DFT results

LDA run on Ir2Cu (I4/mmm, tetragonal) finished: volume per atom = 13.0 A^3/atom
mBEEF run on cassiterite (SnO2) finished: volume per atom = 12.2 A^3/atom; vs observed: volume 11.92 Å³/atom (diffraction)
HSE06 run on CsCd4P2As (P4/mmm, tetragonal) finished: volume per atom = 27.3 A^3/atom
HSE06 run on NaCl-type ScSe, +2% equibiaxial strain in (001), other strain components zero (remark: without LO-TO splitting) finished: highest phonon wavenumber at q = 0 (without LO–TO splitting) = 249 1/cm
PBEsol run on Na2LiTlI4 (Cmmm, orthorhombic), (010) in-plane biaxial strain of +0.5% finished: energy relative to the unstrained structure = 0.180 meV/atom, mean in-plane stress (negative in compression) = 0.203 GPa
r²SCAN run on CuZnAs (P63mc), +0.8% biaxial strain in the (11-20) plane finished: frequency of the lowest Γ-point optical mode (negative values denote imaginary frequencies) = 37.36 1/cm
HSEsol+SOC run on MgCd4Te5 (R3m, rhombohedral) finished: calculated band gap Eg = 1.30 eV
PBEsol run on Gd3ScS (Pm-3m, cubic) finished: bulk modulus B = 56 GPa
MACE-MPA-0 (machine-learned potential) run on CdHgO2 (P63/mmc, hexagonal) finished: formation energy per atom = -0.83 eV per atom
PET-MAD-S 1.6+D3(BJ) (machine-learned potential) run on In2SbBi (I-42d) finished: formation energy per atom = -0.13 eV per atom
HSE12 run on Ta4Pd5Au (Cmmm, orthorhombic) finished: volume per atom = 16.0 A^3/atom
HSE06 run on Ge3Si6C (R3m, rhombohedral) finished: calculated band gap Eg = 0.00 eV